Simulation summary

Compound & Space group & Case & Functional & Remark & E$_{f}$ [eV/atom] & experimental value \\
\hline
Cs$_{2}$Ge$_{2}$Se$_{5}$ & No. 14 & - & r2SCAN+rVV10 & - & -0.83 & - \\
Ni3GeSi2 & Pmm2 & - & LAK & doubtful: it includes the strain energy of another functional's geometry & -0.18 & - \\
hexagonal uranium(V,VI) oxide & - & input structure: Amm2 (No. 38) & HSE06 & doubtful: it includes the strain energy of another functional's geometry & -3.40 & U3O8 (Amm2): formation enthalpy -3600 kJ/mol (298 K) \\
Ag3TeS3F & R3m & - & SevenNet-l3i5 (machine-learned potential) & - & -0.32 & - \\
Ti$_{2}$ZrRuN$_{4}$ & No. 187 & - & r2SCAN+D3(BJ)-ATM & - & -1.03 & - \\
AlBN$_{2}$ & No. 39 & - & r2SCAN+rVV10 & - & -1.19 & - \\
BiTeF & No. 156 & - & RPA@r2SCAN & - & -1.14 & - \\
NiAu2 & Cmmm & - & PBEsol & - & 0.08 & - \\
AgAlIBr$_{3}$ & No. 1 & - & BLYP & doubtful: it includes the strain energy of another functional's geometry & -0.96 & - \\
BaMgMnO$_{4}$ & No. 107 & - & r2SCAN & - & -2.40 & - \\
GaAl$_{4}$BAs$_{6}$ & No. 156 & - & HSE06 & - & -0.41 & - \\
AgInSn & No. 160 & - & RPA@r2SCAN & - & 0.09 & - \\
CrCo2 & Cmcm & - & r2SCAN & doubtful: a missing or small moment may come from starting with too little spin, or none & 0.30 & - \\
Ba5Bi2OS & P4/mmm & - & r2SCAN & - & -1.81 & - \\
PbSnSeTe & P2/m & - & PET-MAD-S 1.6 (machine-learned potential) & - & -0.44 & - \\
MgHg4SeTe4 & Imm2 & - & optB88-vdW & - & -0.36 & - \\
Co7Pt & P-6m2 & - & r2SCAN & - & -0.04 & - \\
Re2Co3Zn & P-3m1 & - & PBEsol & doubtful: this method may have relaxed the cell to another structure than the given one & 0.11 & - \\
V$_{2}$Cu$_{3}$Ni$_{3}$ & No. 47 & - & GAM & doubtful: it includes the strain energy of another functional's geometry & 0.14 & - \\
GeSi$_{5}$C$_{6}$ & No. 115 & - & PBEsol & - & -0.16 & - \\
Mo$_{4}$Cr$_{3}$WMn$_{4}$Ga$_{4}$ & No. 215 & - & PBEsol & - & 0.04 & - \\
Hf2AlSi2 & Immm & - & SCAN & doubtful: it includes the strain energy of another functional's geometry & -0.64 & - \\
LiLa$_{2}$AuO$_{2}$Te$_{2}$ & No. 115 & - & r2SCAN & - & -2.32 & - \\
NaCdPbSb & No. 216 & - & LAK & - & -0.10 & - \\
Cu$_{2}$TlAlSe$_{4}$ & No. 40 & - & PBEsol & - & -0.37 & - \\
Li2Ta2Se3S & P3m1 & - & LDA & - & -1.18 & - \\
potassium hexafluoroplatinate & No. 164 & - & SCAN & - & -2.41 & formation enthalpy -2055 kJ/mol (at 298 K, by solution calorimetry) \\
PbMn$_{5}$S$_{6}$ & No. 156 & - & LDA & doubtful: it includes the strain energy of another functional's geometry & -0.43 & - \\
Li$_{2}$PbPH & No. 63 & - & HSE06 & doubtful: it includes the strain energy of another functional's geometry & -0.24 & - \\
BaZn2O3 & Immm & - & RPA@r2SCAN & - & -2.11 & - \\
MgAg$_{2}$SiS$_{2}$Se$_{2}$ & No. 5 & - & PET-MAD-S 1.6 (machine-learned potential) & - & -0.69 & - \\
RbInBiH & No. 156 & - & HSE06 & - & -0.28 & - \\